Computed values

crystal & space group & case & functional & remark & result & lab value \\
\hline
monoclinic potassium magnesium copper sulfide (KMgCuS$_2$) & P2/c, no. 13 & external pressure of 4.5 GPa & HISS & - & mean atomic volume 20.7 A^3/atom & - \\
Cu2Al2Se3S & Pm & - & r2SCAN & - & ε$_∞$ (isotropic average) 4.636; n$_∞$ (orientational average) 2.153 & - \\
monoclinic GaAl$_4$BAs$_6$ & Cm, no. 8 & - & PBEsol & - & CBM effective mass 0.13 m₀ & - \\
tetragonal silver copper indium telluride (AgCuIn$_2$Te$_4$) & I$\bar{4}$, no. 82 & - & PBE0 & - & mean atomic volume 32.3 A^3/atom & - \\
tetragonal zirconium niobium arsenide (ZrNbAs) & I4/mmm, no. 139 & ε$_{biax}$ = +1.6% in the (001) plane, all other strains zero & r2SCAN & - & calculated bandgap 0.00 eV & - \\
Ta2W3Ru2 & R-3m & - & PET-MAD-S 1.6 (machine-learned potential) & - & formation energy -0.10 eV per atom & - \\
orthorhombic La-Ir-Rh compound LaIrRh & Imma, no. 74 & - & HSE06 & without LO-TO splitting & highest-frequency Γ mode without LO–TO splitting 220 cm-1 & - \\
rhombohedral MgCd$_3$S$_2$Se$_2$ & R3m, no. 160 & external pressure of 6 GPa & r2SCAN & - & lattice parameter a 4.078 Å; unit-cell edge length c 40.23 Å; volumetric mass density 5.019 g/cm³; mean NN distance 2.486 Å; shortest S–X distance (X in the first shell) 2.433 Å; longest S–X distance (X = first-shell neighbor) 2.487 Å & - \\
tetragonal Ag-Ga-Sn compound Ag$_2$GaSn & P4/mmm, no. 123 & - & MACE-MPA-0 (machine-learned potential) & - & C$_{11}$ 59.88 GPa; C$_{12}$ 51.01 GPa; C$_{13}$ 48.22 GPa; C$_{33}$ 70.90 GPa; C$_{44}$ -1.17 GPa & - \\
Mg2Cd3SSe4 & R3m & +0.75% biaxial strain in the (0001) plane & PET-MAD-S 1.6 (machine-learned potential) & - & mean atomic volume 27.3 A^3/atom & - \\
cubic Sn$_6$SiO$_8$ & F$\bar{4}$3m, no. 216 & external pressure of 2.5 GPa & r2SCAN & - & mean atomic volume 17.6 A^3/atom & Sn6SiO8 (P63mc) at ambient pressure: volume = 18.77 Å³/atom (diffraction) \\
tetragonal ordered Sc$_{0.75}$Ga$_{0.25}$N & I4/mmm, no. 139 & - & r2SCAN & - & mean atomic volume 11.0 A^3/atom & - \\
tetragonal Rb$_5$AgSOTe & P4mm, no. 99 & - & r²SCAN+D3(BJ)-ATM & - & CBM effective mass 0.43 m₀ & - \\
rhombohedral GeSi$_{13}$ & R3m, no. 160 & - & LC-ωPBE & - & calculated minimum direct energy gap 6.571 eV & - \\
Zr3InN & Pm-3m & - & vdW-DF-cx & - & C$_{11}$ 136.8 GPa; C$_{12}$ 148.1 GPa; C$_{44}$ 17.02 GPa & - \\
tetragonal ordered BeSe$_{0.5}$Te$_{0.5}$ & I$\bar{4}$2d, no. 122 & - & GFN1-xTB (tight binding) & without LO-TO splitting & highest-frequency Γ mode without LO–TO splitting 663 cm-1 & - \\